When an Au(Ag) center in MgY2Ag in Fm-3m (1 in 8) is calculated with BEEF-vdW (remark: doubtful: it includes the strain energy of another functional's geometry), the substitutional energy is -1.02 eV.

When a P(O) center in La5Sn3O in P63/mcm (1 in 4) is calculated with TM, the N(E) within ~0.4 eV of EF is 0.640 states/eV per atom.

When Ga2PAs in P1 (under +2% of biaxial strain in the (010) plane ({110} on the underlying cubic axes)) is calculated with evGW@r2SCAN, the calculated largest gap near EF is 1.748 eV and the calculated energy of the lowest unoccupied state relative to the highest occupied state is 1.748 eV. In experiments on unstrained Ga2PAs (alloy, F-43m), the band gap is 2.0 eV (300 K).

When a (010)-oriented surface of Ca6AuZn5 in Cmmm (15.3 Å film) is calculated with BEEF-vdW, the N(E) within ~0.2 eV of EF is 0.793 states/eV per atom.